| crystal | symmetry | case | functional | remark | result | observed |
|---|---|---|---|---|---|---|
| monoclinic YS2 | #12 | - | DFT-HSE06 | - | lattice thermal conductivity κ_a at 300 K (Boltzmann transport, HSE06 hybrid functional) 9.33 W m-1 K-1; bb component of the lattice thermal conductivity tensor at 300 K (BTE with HSE06 force constants) 7.47 W m-1 K-1; lattice thermal cond. κ_latt ∥ c (T = 300 K, HSE06, Boltzmann eq.) 8.00 W m-1 K-1; cutoff MFP giving half of the total lattice thermal conductivity at 300 K by the BTE with the HSE06 hybrid functional 34.9 nm; average lattice thermal conductivity without isotope scattering at 300 K from the Boltzmann transport equation using HSE06 8.28 W m-1 K-1; four-phonon scattering fraction for heat-carrying phonons at 300 K (BTE, HSE06) 4.0 % | - |
| L21 Ni2MnGa | - | - | DFT-r2SCAN | - | E_f -0.38 eV atom⁻¹ | formation enthalpy = -119 kJ/mol (give or take 0.04, by high-temperature direct reaction calorimetry) |
| orthorhombic TlBi3O4Br2 | #38 | - | DFT-r2SCAN | - | shear modulus 21 GPa; tensile modulus 54 GPa | - |
| hexagonal La3MnFeS7 | #173 | - | DFT-r2SCAN | - | ρ 4.55 g/cm^3; energy relative to competing phases -11 meV/atom; crystal binding energy relative to isolated atoms 5.25 eV atom⁻¹ | - |
| (11-2)-oriented triclinic CuNi3O6 surface | #2 | - | DFT-r2SCAN | - | surface energy σ 1.08 J/m² | - |
| Li2W2O7 | P-1 | - | HSE06, on the structure from r2SCAN | - | optical dielectric constant ε_∞ calculated with HSE06 3.34 | - |
| rhombohedral TiTa2Nb2 | #166 | - | DFT-r2SCAN | - | bulk modulus B 170 GPa | - |
| (31-2)-oriented monoclinic Y3Ti2N4 surface | #12 | - | DFT-r2SCAN | - | surface energy σ 1.23 J/m² | - |
| (010)-oriented orthorhombic HfNb2Mo surface | #71 | - | DFT-r2SCAN | - | surface energy σ 2.27 J/m² | - |
| quadruple perovskite NdCu3Fe4O12 | - | - | r2SCAN+U+rVV10 | 4f levels left out | theoretical E_gap 0.99 eV | - |
| orthorhombic CaV3O5 | #63 | - | DFT-r2SCAN | - | mean atomic volume 10.4 Å3/atom | - |
| Mn2TiO4 spinel | #227 | temperature: 300, grain: 50 | r2SCAN+U | - | Γ_4ph/Γ_total of heat-carrying phonons at 300 K (r2SCAN+U, BTE) 6.9 %; MFP above which phonons contribute half of κ_L at 300 K from the Boltzmann transport equation with r²SCAN+U 77.9 nm; fraction of bulk lattice thermal conductivity retained at a grain size of 50 nm (300 K, r2SCAN+U) 46.6 % | - |
| tetragonal Cd5Se4S | #82 | - | r2SCAN+rVV10 | - | bulk modulus B 56 GPa | - |
| GaP | - | - | Boltzmann equation in the hybrid HSE06 | - | ratio of coherences' conductivity κ_C to total lattice thermal conductivity at 300 K (Boltzmann equation, HSE06) 0.38 %; ratio of κ_L along the most conductive direction to that along the least conductive at 300 K (Boltzmann transport, HSE06) 1.00; HSE06-BTE phonon thermal conductivity at 300 K, minimised over all directions 106.38 W m-1 K-1; mean phonon Γ/ω (HSE06, 300 K) 0.6 %; average lattice thermal conductivity at 300 K (HSE06) 106.38 W m-1 K-1 | thermal conductivity = 77 W/(m K) (300 K, handbook value) |
| (021)-oriented monoclinic Ba2Ag2Sn surface | #15 | - | r2SCAN+rVV10 | - | surface energy σ 0.73 J/m² | - |
| PbSnO4 | P3121 | - | MPB, on r2SCAN with the gap of HSE06 | - | minimum wavelength for anomalous GVD in a waveguide 1086 nm | - |
| double perovskite Sr2InOsO6 | - | - | Meep, on r2SCAN with the gap of HSE06 | - | wire-grid extinction ratio (ER) at λ = 193 nm 16.7 dB; wire grid polarizer transmission (193 nm) 41 % | - |
| trigonal MnCo3Ge2 | #164 | - | phonons alone in PBEsol, with the spins held in order, at 300 K | - | ρ_ph(300 K) 15.99 μΩ-cm; phonon-limited electron mean free path at 300 K 10.6 nm | - |
| tetragonal MnNi15Ge4 | #123 | - | Meep, on r2SCAN | - | wire-grid extinction ratio (ER) at λ = 193 nm 19.6 dB; wire grid polarizer transmission (193 nm) 29 % | - |
| inverse Heusler Fe2CoSi | F-43m | (210) surface | DFT-r2SCAN | - | surface energy σ 2.51 J/m² | - |
| monoclinic Fe5B2 | #15 | - | vdW-DF-cx | - | mean atomic volume 9.4 Å3/atom | - |
| orthorhombic PuIn5 | #65 | - | DFT-r2SCAN | - | net spin moment 0.00 μ_B/atom | - |
| D022-TiGa3 | - | - | DFT-r2SCAN | - | shear modulus 84 GPa; tensile modulus 203 GPa | - |
| LaHg2Bi | P4/mmm | - | DFT-PBEsol | - | ρ 11.63 g/cm^3; energy relative to competing phases -21 meV/atom; DOS at E_F 0.39 per eV per atom | - |
| tetragonal Al2TeS2 | #109 | - | full matrix elements in PBEsol, on HSE06's bands | - | μ_p (full-matrix-element calculation) 3 cm2/V·s | - |
| TbGa3(BO3)4 | R32 | temperature: 300, mass of: Tb, mass: 88.9 | Boltzmann equation in the hybrid HSE06, with Tb's mass set to 88.9 | - | κ_C/(κ_P + κ_C) at T = 300 K (phonon BTE, HSE06, mass substitution on one element) 11.25 %; four-phonon scattering fraction for heat-carrying phonons at 300 K (BTE, HSE06, one element's mass changed) 15.2 %; MFP above which phonons carry half of the heat at 300 K (HSE06 Boltzmann transport, mass of one element altered) 11.6 nm; a-axis phonon thermal conductivity κ_ph at T = 300 K from HSE06 Boltzmann transport with one element's mass artificially changed 4.47 W m-1 K-1; κ_L along b at 300 K (BTE, HSE06, one element's mass modified) 4.47 W m-1 K-1; c-axis κ_L at 300 K (HSE06, phonon BTE, one element's mass modified) 6.30 W m-1 K-1 | - |
| Al4SiO8 | P-1 | - | r2SCAN+rVV10 | - | net spin moment 0.00 μ_B/atom | - |
| (210)-oriented monoclinic Ni4Ge3Si surface | #11 | non-spin-polarized | DFT-r2SCAN | - | work function φ 5.01 eV | - |
| L21 Rh2MnGe | - | - | DFT-r2SCAN | - | shear modulus 65 GPa; tensile modulus 178 GPa | - |
| tetragonal SrCu2O2 | #141 | - | DFT-r2SCAN | - | ρ 5.61 g/cm^3; energy relative to competing phases 29 meV/atom; crystal binding energy relative to isolated atoms 4.58 eV atom⁻¹ | density = 5.54 g/cm³ (single crystal, X-ray density, X-ray diffraction) |
| monoclinic PbZrO4 | #13 | - | HSEsol | - | theoretical E_gap 3.57 eV | - |
| tetragonal GaAlP2 | #115 | - | DFT-r2SCAN | - | E_f -0.63 eV atom⁻¹ | - |